First-principles data

Formula  Symmetry  observed  Functional  Result
HfTi5W2Zn4  I4/mmm  -  PBEsol  bulk modulus K 141 GPa
titanium sulfide TiS  No. 187  TiS (R-3m): volume 14.86 Å³/atom (diffraction)  LDA  V/N 14.0 Å^3/atom